Computed values

trigonal Mg2HgSSe2 (P3m1)
functional: PET-MAD-S 1.6 (machine-learned potential)
volume: 26.2 Å^3/atom

SnSi3Ge4 (P3m1), at 1.5 GPa
functional: MS-PBEl
volume: 22.8 Å^3/atom

tetragonal In2N (I41/amd)
functional: r2SCAN
volume: 17.7 Å^3/atom

orthorhombic LiAuNb (Cmme), external pressure of 6 GPa
functional: r2SCAN
volume: 15.4 Å^3/atom

RuPt5 (C2/m)
functional: LDA
volume: 14.5 Å^3/atom

InAl2As2Sb (Pm)
functional: PBEsol+D3
volume: 25.9 Å^3/atom

tetragonal vanadium phosphide (VP) (I41md)
functional: r2SCAN+rVV10
volume: 13.1 Å^3/atom
experiment: VP (P63/mmc): volume = 13.62 Å³/atom (diffraction)

Sc3AlN4 (Pm-3m), at 20 GPa
functional: WC
volume: 9.8 Å^3/atom